Calculated properties

[PET-OMat-S+D3(BJ) (machine-learned potential)] zinc-blende beryllium oxide, at 4 GPa: κl,avg (300 K) = 353.7 W/m·K, directionally averaged lattice thermal conductivity at 300 K without isotope scattering = 361.1 W/m·K; vs observed: BeO (alpha, P63mc) at ambient pressure: thermal conductivity 2.72 W/(cm K), or 272 W/(m K) (300 K)
[LDA] Cd6SSeTe4 (C2) (remark: doubtful: this method may have relaxed the cell to another structure than the given one): calculated direct gap Eg,dir = 0.262 eV
[r²SCAN+rVV10] F6RhZn (R-3): volume per atom = 11.8 Å³ per atom
[evGW0@r²SCAN] SrTe (P63/mmc), +1.2% uniaxial strain along [11-20]: calculated band gap = 3.24 eV; vs observed: unstrained SrTe (Fm-3m): smallest direct gap 3.6 eV (optical spectroscopy)
[r²SCAN] Ti2VSi2 (P4/mbm): lattice parameter a = 6.446 Å, lattice parameter c = 3.473 Å, density ρ = 4.668 g/cc, average nearest-neighbor distance ⟨dNN⟩ = 2.453 Å, minimum distance from Ti to its nearest neighbors = 2.507 Å, longest Ti bond length in the first coordination shell = 2.622 Å
[PBEsol] Cu2Ga2Se3Te (C2): GH = 29.30 GPa, E_VRH = 76.60 GPa, highest zone-center phonon frequency of the computed cell = 237.7 cm^-1, energy relative to the composition-weighted average of CuGaSe2 and CuGaTe2 in their I-42d forms = 11.95 meV per atom, νH = 0.307, polycrystalline longitudinal sound velocity = 4.281 km s⁻¹
[PET-OMAD-S+D3(BJ) (machine-learned potential)] hydrogen (H) (Pa-3), at 3 GPa: volume per atom = 6.1 Å³ per atom
[PBEsol] LaAg2Ga2 (I4/mmm): lowest ω_opt(Γ) (< 0 if imaginary) = 49.82 cm^-1, basal-plane ρe-ph at 300 K = 23.96 μΩ cm, c-axis resistivity due to electron-phonon scattering at 300 K = 15.08 μΩ cm, electron-phonon coupling parameter = 0.488, mean free path le of conduction electrons at 300 K = 6.811 nm
[HSE06] Nb3TiCN2 (Immm): E_form = -1.05 eV per atom
[PET-MAD-S 1.6 (machine-learned potential)] Ga4HfSb4Zr3 (I4mm): lowest ω_opt(Γ) (< 0 if imaginary) = 69.61 cm^-1
[PBEsol] Cd2Mg3S2Te3 (R3m), +2% biaxial strain in the (0001) plane: calculated band gap = 0.72 eV
[PBEsol] ceria (CeO2) (Fm-3m), +1.5% biaxial strain in the (111) plane, other dimensions held: lowest ω_opt(Γ) (< 0 if imaginary) = 252.6 cm^-1